Calculated properties

We ran DFT-PBE on the (11-20) face of FeTaN2 (P-6m2) (5.9 Å film) and found that its work function is 3.84 eV. We ran DFT-PBEsol on NbTiN2 (P3m1) and found that its density of states within about 0.4 eV of the Fermi level is 0.620 states/eV per atom. We ran DFT-PBEsol on the (101) face of nickel monosulfide (NiS) (P42/mmc) (11.4 Å film) and found that its work function is 5.27 eV. We ran DFT-PBE on CuGaPCl (R3m) and found that its bulk modulus is 54 GPa. When a sheet of ZrSSe (C2/m) (2 layers) is calculated with r2SCAN+D3(BJ), the electron affinity is 5.23 eV. When a sheet of GeS2 is calculated with DFT-PBEsol, the ionization potential is 5.58 eV. We ran PBE+D3 on the (010) surface of GeSiO4 (Cmmm) (6.1 Å film) (remark: doubtful: it includes the strain energy of another functional's geometry) and found that its surface energy is 0.99 J/m². When the (10-10) surface of wurtzite ZnO (P63mc) (14.2 Å film) is calculated with PBE+D3, the electron affinity is 4.99 eV. Experiment gives it an electron affinity of 4.6 eV ((10-10) face). We ran DFT-PBEsol on a freestanding sheet of Sn6MgZnO8 and found that its mean distance to the nearest neighbour is 2.097 Å, its height between the outermost atoms is 2.407 Å, its lattice constant a is 7.697 Å, its lattice constant b is 15.20 Å, its mean distance from Zn to its 4 nearest neighbours is 1.988 Å and its mean distance from Mg to its 4 nearest neighbours is 1.986 Å. We ran DFT-PBE on the (110) surface of AlN (F-43m) (6.2 Å film) (remark: doubtful: it includes the strain energy of another functional's geometry) and found that its surface energy is 2.27 J/m². We ran PBE+U on the (11-20) face of CoAlO3 (R-3) (4.8 Å film) (remark: doubtful: it includes the strain energy of another functional's geometry) and found that its surface energy is 2.22 J/m². We ran PBEsol+D3(BJ) on the point defect v_N× (next to 1 Ge and 2 Si) in GeSi5N8 (I-4) (28-atom cell, from the pure elements) (remark: doubtful: it includes the strain energy of another functional's geometry) and found that its defect formation energy is 4.41 eV.